When a (110)-cut slab of ScAlN<sub>2</sub> (slab thickness ca. 8 Å, Miller indices {100} referred to the underlying cubic lattice) is calculated with RPBE, the ionization potential (IP) is 3.36 eV.
We ran PBE+D3(BJ) on a (11-20)-oriented surface of GaAl<sub>2</sub>PAs<sub>2</sub> [#156] (d<sub>slab</sub> = 7.9 Å) and found that its ionization potential (IP) is 5.32 eV.
We ran PBE+D3(BJ) on a freestanding sheet of lead(II) iodide (PbI<sub>2</sub>) [#186] (number of layers: 1) and found that its ionization potential (IP) is 6.33 eV.
We ran PBEsol on a (11-20)-oriented surface of anti-CdCl2-type caesium oxide (d<sub>slab</sub> = 6.2 Å) and found that its ionization potential (IP) is 2.41 eV.
We ran PBEsol on a sheet of WSSe (remark: doubtful) and found that its ionization potential (IP) is 5.11 eV.
When a (11-20)-oriented surface of SrGaSiH [#156] (d<sub>slab</sub> = 6.3 Å) is calculated with HSE06@PBE, the ionization potential (IP) is 4.13 eV.
We ran PBE on the (110) surface of antifluorite Na2Se [Fm-3m] (4.8 Å film) and found that its ionization potential (IP) is 4.37 eV.
We ran B3LYP on a freestanding sheet of 2H-tungsten ditelluride (number of layers: 1) and found that its ionization potential (IP) is 5.12 eV.
When a (11-20)-oriented surface of SnSi<sub>3</sub> [#160] (8.1-Å-thick slab passivated with hydrogen) is calculated with rVV10, the ionization potential (IP) is 4.85 eV.
When the (110) surface of Sc2InAl2N5 [C2/m] (11.7 Å film) is calculated with PBE, the ionization potential (IP) is 3.49 eV.
We ran RPBE on a (100)-oriented surface of rutile titanium dioxide (d<sub>slab</sub> = 11.5 Å) and found that its ionization potential (IP) is 7.49 eV. In experiments on TiO2 (P42/mnm), the ionisation energy is 8.2 eV ((110) face).
When a (11-20)-oriented surface of InAlSb<sub>2</sub> [#156] (d<sub>slab</sub> = 6.7 Å) is calculated with HSE06@PBE, the ionization potential (IP) is 5.24 eV.
When a (10-10)-oriented surface of AlInO<sub>3</sub> [#194] (d<sub>slab</sub> = 8.5 Å) is calculated with PBE, the ionization potential (IP) is 5.71 eV.
We ran r2SCAN+D3(BJ) on a freestanding sheet of α-platinum dioxide [#164] (4L) and found that its ionization potential (IP) is 7.25 eV.
When a freestanding sheet of Sn<sub>3</sub>ZnO<sub>4</sub> [#107] (2L) is calculated with PBE+D3(BJ) (remark: doubtful), the ionization potential (IP) is 5.06 eV.
We ran PBE+D3(BJ) on a (010)-oriented surface of CdHg<sub>4</sub>ZnSe<sub>6</sub> [#8] (d<sub>slab</sub> = 19.2 Å) and found that its ionization potential (IP) is 5.43 eV.